Calculated properties

cubic BaLaNi2S6 (Fm-3m) was studied in PET-OMat-S (machine-learned potential), where its longitudinal speed of sound in a polycrystal equals 4.634 km/s, its transverse speed of sound in a polycrystal equals 1.904 km/s and its elastic Debye temperature equals 238.4 K.

Within rev-vdW-DF2, hcp elemental tin is found to have a lowest optical phonon at the zone centre (negative if imaginary) of 27.26 cm⁻¹.

Within DFT-PBE, SnSiO4 (P-421m) (+1.5% biaxial strain in the (001) plane) is found to have a hole mass (harmonic mean over directions) of 1.646 m_e, an energy relative to the unstrained cell of 3.947 meV/atom and a mean in-plane stress, positive in tension of 4.334 GPa.

trigonal SnMoSe4 (P3m1) was studied in rev-vdW-DF2, where its volume equals 23 Å³/atom.

Within MACE-MPA-0 (machine-learned potential), trigonal KTlBr2 (P-3m1) is found to have an energy of formation of -1.4 eV/atom.

rhombohedral In2AlGaO6 (R3) (+2.4% biaxial strain in the (0001) plane, other dimensions held) was studied in DFT (LDA), where its calculated smallest direct gap equals 1.511 eV.

Within DFT-PBE, tetragonal LiZnVS4 (I-4) (at 0.5 GPa) is found to have an elastic constant C33 of 48.29 GPa, an elastic constant C44 of 13.72 GPa, a Poisson's ratio (Hill average) of 0.299, a longitudinal speed of sound in a polycrystal of 3.911 km/s, a transverse speed of sound in a polycrystal of 2.093 km/s and an elastic Debye temperature of 246.2 K.

Within PBE+D3(BJ), CdGePAs (R3m) (at 2 GPa) is found to have a lattice constant a of 4.063 Å, a lattice constant c of 19.76 Å, a density of 5.129 g/cm³, a mean distance to the nearest neighbour of 2.376 Å and a mean distance from the Cd site to its 3 nearest neighbours of 2.445 Å.

Within MS2, defect chalcopyrite mercury selenogallate (+0.75% uniaxial strain along [001]) is found to have a mean electron mass of 0.13 m_e.

Experiment gives Na3YCl6 (P21/c) a volume of 25.23 Å³/atom (293 K, diffraction). Within DFT-r2SCAN, cubic sodium yttrium chloride (Fm-3m) is found to have a volume of 29 Å³/atom.

Experiment gives SrZrO3 (Pnma) a volume of 13.79 Å³/atom (diffraction). orthorhombic strontium zirconium trioxide (Imma) was studied in MACE-MPA-0 (machine-learned potential), where its volume equals 14 Å³/atom.

hexagonal BaGaBO3H2 (P63/m) was studied in HSE06@PBE, where its calculated band gap equals 4.9 eV.